Calculated properties

- InP: WC Poisson's ratio (Voigt–Reuss–Hill average) 0.293, calculated Vickers hardness (empirical relation) 4.899 GPa, speed of sound (longitudinal, polycrystalline) 4.817 km s⁻¹, polycrystalline shear wave velocity 2.606 km s⁻¹, ΘD (elastic) 294.8 K [expt.: Poisson's ratio 0.292 (isotropic average of measured elastic constants), Knoop hardness 535 kgf/mm², or 5.25 GPa (cubic, 298 K), longitudinal speed of sound 5.13 km/s (zincblende, 300 K), transverse speed of sound 3.08 km/s, Debye temperature 412 K (sphalerite, 140 K, calorimetric, from heat capacity at the stated temperature)]
- LaPb₃ (Pm-3m): PBEsol Poisson's ratio (Voigt–Reuss–Hill average) 0.310, speed of sound (longitudinal, polycrystalline) 2.833 km s⁻¹, polycrystalline shear wave velocity 1.486 km s⁻¹, ΘD (elastic) 161.0 K